First-principles data

r²SCAN+U+rVV10 run on Cs3Zn2W2Cl13 in #8 finished: atomic volume = 27 Å³/atom
r2SCAN meta-GGA run on Hf6NiGe2 in #87 finished: atomic volume = 19 Å³/atom
r2SCAN meta-GGA run on CePtSn in #189 finished: atomic volume = 23 Å³/atom [experimental value: CePtSn (Pna21): volume 23.07 Å³/atom (diffraction)]
r2SCAN meta-GGA run on Y2NCl3 in C2/c finished: atomic volume = 22 Å³/atom [experimental value: Y2NCl3 (C2/m): volume 21.86 Å³/atom (diffraction)]
r2SCAN meta-GGA run on Pt4Sn6Sb3Te3 in #146 finished: atomic volume = 27 Å³/atom
r²SCAN+U run on Ba4MnO5 in #59 finished: atomic volume = 19 Å³/atom
r2SCAN meta-GGA run on ThFe2 in #227 finished: atomic volume = 17 Å³/atom [experimental value: ThFe2 (I4/mmm): volume 26.69 Å³/atom (diffraction)]
DFT (PBE) run on U3TiSb5 in #193 finished: atomic volume = 25 Å³/atom
DFT (PBEsol) run on HfVFe2 in #225 finished: atomic volume = 13 Å³/atom
r2SCAN meta-GGA run on orthorhombic GdFeO3 finished: atomic volume = 11 Å³/atom [experimental value: volume 11.50 Å³/atom (diffraction)]
r2SCAN meta-GGA run on Lu2In2Zr3O12 in #1 finished: atomic volume = 13 Å³/atom
r2SCAN meta-GGA run on PrCuS2 in #14 finished: atomic volume = 20 Å³/atom [experimental value: volume 20.10 Å³/atom (diffraction)]
r2SCAN meta-GGA run on Np2Pt2In in #127 finished: atomic volume = 23 Å³/atom
r²SCANh run on Li3AgO2 in #72 finished: atomic volume = 10 Å³/atom
r²SCAN+rVV10 run on UO2(OH)2 in #166 finished: atomic volume = 11 Å³/atom [experimental value: UO2(OH)2 (Pbca): volume 12.59 Å³/atom (diffraction)]
r2SCAN meta-GGA run on YTiSi in #129 finished: atomic volume = 21 Å³/atom
r2SCAN meta-GGA run on FeBe5 in F-43m finished: atomic volume = 8 Å³/atom
r²SCAN+rVV10 run on K5AuP2 in #194 finished: atomic volume = 32 Å³/atom [experimental value: volume 32.18 Å³/atom (diffraction)]
DFT (PBE) run on TmPdIn in P-62m finished: atomic volume = 22 Å³/atom
r2SCAN meta-GGA run on LiZr2Ni2 in #127 finished: atomic volume = 17 Å³/atom
r²SCANh run on Mg2SnP2Te in #143 finished: atomic volume = 27 Å³/atom
HSE06 hybrid DFT run on Li2CdZnP2 in #160 finished: atomic volume = 17 Å³/atom
r²SCAN+U run on SrCr4O6 in #11 finished: atomic volume = 12 Å³/atom
HSE06 hybrid DFT run on Zn3As2 in #41 finished: atomic volume = 21 Å³/atom [experimental value: Zn3As2 (Pn-3m): volume 19.61 Å³/atom (diffraction)]